DFT results

UP₂S₇ in Fddd
functional: r²SCAN+rVV10
K/G: 1.60
vl: 3.12 km s⁻¹
transverse sound velocity: 1.82 km s⁻¹
mean sound velocity vm: 2.02 km s⁻¹
θ_Debye: 204 K
κL,min: 0.43 W/m·K

La2ZrS5 in Pnma
functional: DFT-r2SCAN
K/G: 2.00
vl: 5.16 km s⁻¹
transverse sound velocity: 2.83 km s⁻¹
mean sound velocity vm: 3.15 km s⁻¹
θ_Debye: 334 K
κL,min: 0.76 W/m·K

Fe₂LaGeSi in I4mm
functional: DFT-r2SCAN
remark: metallic, and in good metals electrons carry most of the heat
K/G: 1.80
vl: 5.27 km s⁻¹
transverse sound velocity: 2.98 km s⁻¹
mean sound velocity vm: 3.32 km s⁻¹
θ_Debye: 379 K
κL,min: 0.92 W/m·K

C34H28CaN2O8P2 in C2
functional: r²SCAN+rVV10
K/G: 2.48
vl: 3.93 km s⁻¹
transverse sound velocity: 2.01 km s⁻¹
mean sound velocity vm: 2.25 km s⁻¹
θ_Debye: 311 K
κL,min: 0.95 W/m·K

CuNiBaAs₂ in I4̄m2
functional: DFT-r2SCAN
remark: metallic, and in good metals electrons carry most of the heat
K/G: 2.06
vl: 4.01 km s⁻¹
transverse sound velocity: 2.18 km s⁻¹
mean sound velocity vm: 2.43 km s⁻¹
θ_Debye: 265 K
κL,min: 0.62 W/m·K

YGe₂ in Cm
functional: DFT-r2SCAN
remark: metallic, and in good metals electrons carry most of the heat
K/G: 1.65
vl: 4.72 km s⁻¹
transverse sound velocity: 2.73 km s⁻¹
mean sound velocity vm: 3.03 km s⁻¹
θ_Debye: 323 K
κL,min: 0.73 W/m·K

Sr3Fe2O5Br2 in I4/mmm
functional: r²SCAN+U+rVV10
K/G: 1.49
vl: 4.59 km s⁻¹
transverse sound velocity: 2.73 km s⁻¹
mean sound velocity vm: 3.02 km s⁻¹
θ_Debye: 353 K
κL,min: 0.86 W/m·K

Zn₃Au₂Cu in Cmmm
functional: DFT-r2SCAN
remark: metallic, and in good metals electrons carry most of the heat
K/G: 4.54
vl: 3.75 km s⁻¹
transverse sound velocity: 1.55 km s⁻¹
mean sound velocity vm: 1.75 km s⁻¹
θ_Debye: 213 K
κL,min: 0.64 W/m·K

Mg2NiIrO6 in P21/c
functional: r²SCAN+U
K/G: 2.09
vl: 6.34 km s⁻¹
transverse sound velocity: 3.43 km s⁻¹
mean sound velocity vm: 3.82 km s⁻¹
θ_Debye: 530 K
κL,min: 1.6 W/m·K

cotunnite-type ThS₂
functional: DFT-r2SCAN
K/G: 2.59
vl: 4.48 km s⁻¹
transverse sound velocity: 2.26 km s⁻¹
mean sound velocity vm: 2.54 km s⁻¹
θ_Debye: 267 K
κL,min: 0.63 W/m·K
experiment: Debye temperature = 380 K (PbCl2 type, calorimetric, derived from heat capacity at 51 to 298 K)

Al₂GaAg in R3̄m
functional: DFT-r2SCAN
remark: metallic, and in good metals electrons carry most of the heat
K/G: 2.73
vl: 4.74 km s⁻¹
transverse sound velocity: 2.35 km s⁻¹
mean sound velocity vm: 2.64 km s⁻¹
θ_Debye: 308 K
κL,min: 0.81 W/m·K

LiLa3GeS7 in P63
functional: DFT-r2SCAN
K/G: 1.90
vl: 4.98 km s⁻¹
transverse sound velocity: 2.77 km s⁻¹
mean sound velocity vm: 3.09 km s⁻¹
θ_Debye: 324 K
κL,min: 0.73 W/m·K

InAu₄Sb in Cm
functional: DFT-r2SCAN
remark: metallic, and in good metals electrons carry most of the heat
K/G: 12.2
vl: 2.74 km s⁻¹
transverse sound velocity: 0.74 km s⁻¹
mean sound velocity vm: 0.85 km s⁻¹
θ_Debye: 90 K
κL,min: 0.30 W/m·K

CuBiO₂ in C2/m
functional: DFT-r2SCAN
K/G: 3.26
vl: 3.18 km s⁻¹
transverse sound velocity: 1.49 km s⁻¹
mean sound velocity vm: 1.67 km s⁻¹
θ_Debye: 193 K
κL,min: 0.51 W/m·K

Ba2S in P4/nmm
functional: r²SCAN+rVV10
remark: metallic, and in good metals electrons carry most of the heat
K/G: 1.56
vl: 3.25 km s⁻¹
transverse sound velocity: 1.91 km s⁻¹
mean sound velocity vm: 2.12 km s⁻¹
θ_Debye: 180 K
κL,min: 0.32 W/m·K

Cu4AgZn5 in P4/mmm
functional: DFT-r2SCAN
remark: metallic, and in good metals electrons carry most of the heat
K/G: 3.42
vl: 4.50 km s⁻¹
transverse sound velocity: 2.06 km s⁻¹
mean sound velocity vm: 2.33 km s⁻¹
θ_Debye: 294 K
κL,min: 0.87 W/m·K

AgMgSb in F4̄3m
functional: r²SCAN+rVV10
K/G: 3.17
vl: 3.97 km s⁻¹
transverse sound velocity: 1.87 km s⁻¹
mean sound velocity vm: 2.10 km s⁻¹
θ_Debye: 221 K
κL,min: 0.53 W/m·K
experiment: AgMgSb (I-4c2): transverse speed of sound = 1.715 km/s; AgMgSb (phase not stated): longitudinal speed of sound = 3708 m/s (polycrystal)

MnSn4Te5 in I4
functional: r²SCAN+rVV10
K/G: 1.58
vl: 3.49 km s⁻¹
transverse sound velocity: 2.05 km s⁻¹
mean sound velocity vm: 2.27 km s⁻¹
θ_Debye: 217 K
κL,min: 0.43 W/m·K

Sn₇Co₂La₃ in Cmmm
functional: DFT-r2SCAN
remark: metallic, and in good metals electrons carry most of the heat
K/G: 1.82
vl: 4.08 km s⁻¹
transverse sound velocity: 2.30 km s⁻¹
mean sound velocity vm: 2.56 km s⁻¹
θ_Debye: 262 K
κL,min: 0.57 W/m·K

Cu₂OF₂ in Fddd
functional: DFT-r2SCAN
K/G: 2.63
vl: 3.76 km s⁻¹
transverse sound velocity: 1.89 km s⁻¹
mean sound velocity vm: 2.12 km s⁻¹
θ_Debye: 258 K
κL,min: 0.70 W/m·K

Ba3RhO5 in P4/mbm
functional: DFT-r2SCAN
K/G: 2.86
vl: 4.29 km s⁻¹
transverse sound velocity: 2.10 km s⁻¹
mean sound velocity vm: 2.35 km s⁻¹
θ_Debye: 268 K
κL,min: 0.69 W/m·K

Ga₂Zn₂O₅ in R3m
functional: DFT-r2SCAN
K/G: 3.47
vl: 6.55 km s⁻¹
transverse sound velocity: 2.99 km s⁻¹
mean sound velocity vm: 3.37 km s⁻¹
θ_Debye: 453 K
κL,min: 1.4 W/m·K

IrSnSr₂O₆ in P2₁/c
functional: DFT-r2SCAN
K/G: 2.46
vl: 5.95 km s⁻¹
transverse sound velocity: 3.06 km s⁻¹
mean sound velocity vm: 3.42 km s⁻¹
θ_Debye: 435 K
κL,min: 1.2 W/m·K

LiB₆C in Amm2
functional: DFT-r2SCAN
K/G: 1.05
vl: 14.0 km s⁻¹
transverse sound velocity: 9.10 km s⁻¹
mean sound velocity vm: 9.98 km s⁻¹
θ_Debye: 1523 K
κL,min: 4.7 W/m·K